Computed values

Compound, Space group, Case, Theory, Remark, Result, experimental value
Sn3TiS7Se, Cm, "two-dimensional crystal, thickness 1 layer", r²SCAN+D3(BJ), -, mean NN distance 2.499 angstrom; thickness between the outermost atoms 3.037 angstrom; lattice constant a 7.271 angstrom; b-axis length 12.61 angstrom, -
PbCsI2Br, P4/mmm, -, SevenNet-0 (machine-learned potential), -, atomic volume 49 A^3/atom, "PbCsI2Br (P21/m): volume = 48.16 Å³/atom (295 K, diffraction)"
ordered Sr0.5Ca0.5O, P-6m2, "(11-20) face, 8.5 Å thick film", PBEsol, -, surface energy 1.2 J m⁻², -
Ti2SnN3Br, P4/mmm, "(110) surface, 10.8 Å film", PBEsol, -, workfunction 4.5 eV, -
CoFe2Mn, P4mm, -, LDA, -, net magnetic moment μ 2.0 μB per atom, -
wurtzite LiBr, -, "(10-10) face, 10.7 Å thick film", PBE, doubtful: it includes the strain energy of another functional's geometry, surface energy 0.2 J m⁻², -
r-BN, R3m, "two-dimensional crystal, 3 monolayers", rev-vdW-DF2, -, cleaving energy 0.4 J m⁻², -
GeSi5, C2/m, "Li_i^0, Ge-rich limit, 36-atom supercell", PET-OMat-S (machine-learned potential), -, ΔEf 0.0 eV, -